| crystal | space group | case | functional | ionisation energy [eV] | experiment |
|---|---|---|---|---|---|
| InGaAs2 | - | (100) film, about 12 Å thick ({11-20} on the underlying hexagonal axes) | PBE+D4 | 4.98 | - |
| Al3P2As | Pmn21 | (100) surface, 9.9 Å film | r2SCAN+D3(BJ) | 5.87 | - |
| Al1 C1 In1 Te1(11-20) | R3m | thickness t = 5.8 Å | PBE | 4.66 | - |
| S2 W1 | P63/mmc | nanosheet, number of layers: 2 | PBE | 5.27 | S2 W1 (R3m): ionisation energy 5.74 eV (film, 1 layer) |